DFT results

1. CdZnO2 [R3m], -1.5% biaxial strain in the (10-10) plane: PET-MAD-S 1.6 (machine-learned potential) volume 13.7 Å³/atom
2. khatyrkite (Al2Cu): MACE-MPA-0 (machine-learned potential) volume 14.9 Å³/atom [expt.: volume = 14.96 Å³/atom (diffraction)]